Computed values

With r2SCAN, we obtain for BaPdSi [P213] a lattice parameter along the a axis of 6.703 angstrom, a calculated density of 5.994 g/cc, an average nearest-neighbor distance of 2.642 angstrom and a minimum distance between any two atoms of 2.403 angstrom. As measured, it has a = 6.666 Å (powder X-ray diffraction).
Calculations on Rh5Al [Cmmm] with r2SCAN yield a lattice parameter along the a axis of 3.791 angstrom, a length of lattice vector b of 11.45 angstrom and a c-axis lattice parameter of 3.788 angstrom.
With PBEsol, we obtain for Re substituting for Co in Co [Fm-3m] (1 in 27) a lattice parameter along the a axis of 3.478 angstrom, a mean dopant-site bond length (CN = 12) of 2.480 angstrom and a per-atom volume change ΔV/V_0 of 0.931 %.
With HSE06, we obtain for S substituting for O (site 1 of 3) in MgLa2HfO6 [P21/c] (1 in 24) a lattice parameter along the a axis of 5.706 angstrom, a length of lattice vector b of 5.865 angstrom, a c-axis lattice parameter of 9.902 angstrom, a mean dopant-site bond length (CN = 2) of 2.360 angstrom and a per-atom volume change ΔV/V_0 of 3.069 %.
With PBEsol, we obtain for Zn_Mn in MnFe2Si [Fm-3m] (Zn doping level: 25%) a lattice parameter along the a axis of 5.523 angstrom, a mean dopant-site bond length (CN = 8) of 2.432 angstrom and a per-atom volume change ΔV/V_0 of 0.168 %.
With r2SCAN+rVV10, we obtain for Al_Mn in MnTe2 [P-3m1] (substitution level 1/9) a lattice parameter along the a axis of 3.916 angstrom, a c-axis lattice parameter of 5.986 angstrom, a mean dopant-site bond length (CN = 6) of 2.749 angstrom and a per-atom volume change ΔV/V_0 of 0.851 %.
Calculations on a vanadium-on-Ti substitution (site 2 of 2) in Ni3Ti-type TiPd3 (substitution level 1/12) with r2SCAN yield a lattice parameter along the a axis of 5.510 angstrom, a c-axis lattice parameter of 8.980 angstrom, a mean dopant-site bond length (CN = 12) of 2.769 angstrom and a per-atom volume change ΔV/V_0 of 0.030 %.
Calculations on Cd_Ca in CaAl4 [I4/mmm] (substitution level 1/9) with r2SCAN yield a lattice parameter along the a axis of 4.300 angstrom, a c-axis lattice parameter of 11.32 angstrom, a mean dopant-site bond length (CN = 16) of 3.410 angstrom and a per-atom volume change ΔV/V_0 of -0.401 %.
Calculations on ordered AlP0.5As0.5 [P3m1] with r2SCAN yield a lattice parameter along the a axis of 3.936 angstrom and a c-axis lattice parameter of 25.87 angstrom.
Calculations on Pb3Bi2S6 [P-1] with r2SCAN yield a lattice parameter along the a axis of 4.097 angstrom, a length of lattice vector b of 7.114 angstrom and a c-axis lattice parameter of 21.12 angstrom.
With r2SCAN, we obtain for Bi_Mo in A15 Mo3Ge (substitution level 1/24) a lattice parameter along the a axis of 4.977 angstrom, a mean dopant-site bond length (CN = 14) of 2.970 angstrom and a per-atom volume change ΔV/V_0 of 2.582 %.
With r2SCAN, we obtain for Sn_Pt in Cu3Au-type PtCu3 (substitution level 1/8) a lattice parameter along the a axis of 3.699 angstrom, a mean dopant-site bond length (CN = 12) of 2.658 angstrom and a per-atom volume change ΔV/V_0 of 1.259 %.
Calculations on CaCuF5 [C2/c] with r2SCAN (remark: not the ground state) yield a lattice parameter along the a axis of 8.904 angstrom, a length of lattice vector b of 6.403 angstrom and a c-axis lattice parameter of 7.474 angstrom.
Calculations on Pd_B (site 2 of 4) in β-B3Si (substitution level 1/24) with r2SCAN yield a lattice parameter along the a axis of 8.407 angstrom, a length of lattice vector b of 12.87 angstrom, a c-axis lattice parameter of 6.218 angstrom, a mean dopant-site bond length (CN = 6) of 2.159 angstrom and a per-atom volume change ΔV/V_0 of 3.254 %.
With PBEsol, we obtain for Fe_Ru (site 2 of 2) in Ru2Si [Pnma] (substitution level 1/16) a lattice parameter along the a axis of 5.243 angstrom, a length of lattice vector b of 3.967 angstrom, a c-axis lattice parameter of 7.358 angstrom, a mean dopant-site bond length (CN = 13) of 2.649 angstrom and a per-atom volume change ΔV/V_0 of -0.824 %.
Calculations on Hf_Ta (site 5 of 5) in ordered Ta0.625Nb0.375W [Cmm2] (Hf doping level: 20%) with r2SCAN yield a lattice parameter along the a axis of 3.233 angstrom, a length of lattice vector b of 4.606 angstrom, a c-axis lattice parameter of 36.41 angstrom, a mean dopant-site bond length (CN = 8) of 2.848 angstrom and a per-atom volume change ΔV/V_0 of 0.997 %.
Calculations on Bi_Ge in Fe13Ge3 [Pm-3m] (substitution level 1/6) with r2SCAN yield a lattice parameter along the a axis of 5.826 angstrom, a mean dopant-site bond length (CN = 8) of 2.636 angstrom and a per-atom volume change ΔV/V_0 of 3.142 %.
With r2SCAN, we obtain for B_Ge (site 2 of 2) in Ge2Si3C3 [Pm] (substitution level 1/8) a lattice parameter along the a axis of 4.746 angstrom, a length of lattice vector b of 3.183 angstrom, a c-axis lattice parameter of 6.703 angstrom, a mean separation between the doped site and its nearest neighbour (NN) of 1.759 angstrom and a per-atom volume change ΔV/V_0 of -2.794 %.
With r2SCAN+rVV10, we obtain for Pb2Bi2S3Po2 [P-3m1] a lattice parameter along the a axis of 4.272 angstrom and a c-axis lattice parameter of 17.04 angstrom.
With r2SCAN, we obtain for Fe4PtNi3 [P4/mmm] a lattice parameter along the a axis of 3.631 angstrom and a c-axis lattice parameter of 7.221 angstrom.
Calculations on As substituting for Se (site 6 of 6) in InGa3TeSe3 [P1] (1 in 12) with rVV10 yield a lattice parameter along the a axis of 4.024 angstrom, a length of lattice vector b of 6.942 angstrom, a c-axis lattice parameter of 16.55 angstrom, a mean dopant-site bond length (CN = 3) of 2.616 angstrom and a per-atom volume change ΔV/V_0 of -0.766 %.
Calculations on Hf6CuGa2 [P-62m] with r2SCAN yield a lattice parameter along the a axis of 7.726 angstrom and a c-axis lattice parameter of 3.374 angstrom.
Calculations on ordered CuInS1.5Te0.5 [C2] with r2SCAN yield a lattice parameter along the a axis of 12.78 angstrom, a length of lattice vector b of 5.714 angstrom and a c-axis lattice parameter of 5.682 angstrom.
Calculations on LaCu6Si2 [P4/mmm] with r2SCAN yield a lattice parameter along the a axis of 4.148 angstrom and a c-axis lattice parameter of 7.641 angstrom.